Simulation summary

Q: What does DFT (r2SCAN) give for Rh₄PbBiSb₂ (space group Pm, No. 6) (no spin)?
A: The formation energy from the elements is -0.37 eV/atom.

Task: estimate the DFT (r2SCAN) result for K₂TlYO₄ (space group P2/m, No. 10).
Answer: first-stage gravimetric O₂ release capacity 3.7 %

Q: What does hybrid DFT (HSE06) give for TlY₂Cl₇ (space group R-3, No. 148)?
A: The calculated band gap is 4.94 eV.

Task: estimate the r²SCAN+D4 result for (P4NH3S4)(NH3) (space group P1).
Answer: total magnetic moment per atom 0.00 μ_B/atom

Task: estimate the DFT-PBE result for TiMo₄B₁₅ (space group R3m, No. 160).
Answer: formation energy from the elements -0.36 eV/atom

Task: estimate the hybrid DFT (HSE06) result for NaN5 (space group Pmn21).
Answer: calculated minimum direct energy gap 7.26 eV, D_calc 1.76 g/cm³ and decomposition energy (negative if stable) 145 meV per atom

Q: What does HSEsol give for BaAgP (space group P63/mmc)?
A: The formation energy from the elements is -0.86 eV/atom.

Task: estimate the DFT-PBEsol result for AcCu₃Tc₄O₁₂ (space group Im-3, No. 204).
Answer: thermal pressure coefficient at 300 K (PBEsol) 4.91 MPa/K

Task: estimate the DFT (r2SCAN) result for KPt2Zn2 (space group I4/mmm).
Answer: total magnetic moment per atom 0.00 μ_B/atom

Task: estimate the r²SCANh result for AgBS₂ (space group I-42d, No. 122).
Answer: calculated band gap 2.97 eV

Q: What does r²SCAN+U give for Ca₄MnO₅ (space group P2₁/m, No. 11)?
A: The formation energy from the elements is -3.01 eV/atom.

Task: estimate the r²SCANh result for Cu₃PS₄ (space group P-43m, No. 215).
Answer: calculated minimum direct energy gap 1.70 eV, D_calc 3.14 g/cm³ and decomposition energy (negative if stable) 199 meV per atom

Task: estimate the PBE+U result for BaCo₄SnO₇ (space group I-4, No. 82).
Answer: atomic volume 13.3 Å³ per atom

Task: estimate the r²SCAN+rVV10 result for OsP (space group Pnma, No. 62).
Answer: atomic volume 13.9 Å³ per atom

Task: estimate the r²SCAN+U result for Cs2NiCoO4 (space group C2).
Answer: largest atom-resolved magnetic moment 2.70 Bohr magnetons, magnetization 0.00 T and ferromagnetic stabilization energy relative to the lowest competing magnetic order -263 meV per magnetic atom

Q: What does DFT (r2SCAN) give for Tm₂CO (space group C2/c, No. 15)?
A: The formation energy from the elements is -2.07 eV/atom.

Task: estimate the DFT (r2SCAN) result for Zr₃Co₄NiB₂ (space group P4/mbm, No. 127).
Answer: D_calc 7.77 g/cm³, decomposition energy (negative if stable) 79 meV per atom, cohesion energy 5.73 eV/atom and D(E_F) 0.48 per eV per atom

Q: What does DFT (r2SCAN) give for CuZrCl₆ (space group C2, No. 5)?
A: The formation energy from the elements is -1.58 eV/atom.

Task: estimate the DFT (r2SCAN) result for full-Heusler ScCo₂Si.
Answer: total magnetic moment per atom 0.00 μ_B/atom

Q: What does DFT (r2SCAN) give for Gd2MgCu2 (space group P4/mbm)?
A: The D_calc is 7.02 g/cm³, the decomposition energy (negative if stable) is -15 meV per atom, the cohesion energy is 3.70 eV/atom and the D(E_F) is 0.75 per eV per atom.

Q: What does DFT-PBE give for La3S4 (space group I-43d)?
A: The D_calc is 5.41 g/cm³, the decomposition energy (negative if stable) is 23 meV per atom, the cohesion energy is 5.74 eV/atom and the D(E_F) is 0.98 per eV per atom.
In the lab, La3S4 (I-43d) shows a density of 5.44 g/cm³ (x-ray) and a cohesive energy of 971.2 kcal/mol.

Q: What does HSEsol give for K4Sb2Br3Cl9 (space group P1)?
A: The formation energy from the elements is -1.36 eV/atom.

Q: What does DFT (r2SCAN) give for Li₂Ca₅B₂N₆ (space group C2, No. 5)?
A: The atomic volume is 13.5 Å³ per atom.

Task: estimate the r²SCAN+rVV10 result for Ba₂Mn₃As₃F (space group P4/nmm, No. 129).
Answer: atomic volume 22.3 Å³ per atom

Q: What does DFT (r2SCAN) give for tetragonal FeV₂O₄?
A: The atomic volume is 10.5 Å³ per atom.
As measured, FeV2O4 (Fd-3m) has a volume of 10.79 Å³/atom (diffraction).

Task: estimate the DFT (r2SCAN) result for Li₇Sn₂ (space group Cmmm, No. 65).
Answer: calculated band gap 0.00 eV

Q: What does r²SCAN+rVV10 give for CsZnAs (space group P6₃/mmc, No. 194)?
A: The D_calc is 5.04 g/cm³, the decomposition energy (negative if stable) is -76 meV per atom and the cohesion energy is 2.41 eV/atom.

Task: estimate the DFT (r2SCAN) result for Ca₂PF (space group Pmmn, No. 59).
Answer: total magnetic moment per atom 0.00 μ_B/atom

Q: What does r²SCAN+U give for CsZnMoF₆ (space group Imma, No. 74)?
A: The atomic volume is 16.9 Å³ per atom.

Q: What does HSE06+D3 give for BiInS₃ (space group Pnma, No. 62)?
A: The formation energy from the elements is -0.59 eV/atom.

Q: What does DFT (r2SCAN) give for Eu2MoO4S2 (space group I-42m)?
A: The calculated band gap is 0.00 eV.

Task: estimate the r²SCAN+U result for Fe₃Ti₅O₁₂ (space group P1, No. 1).
Answer: calculated band gap 0.70 eV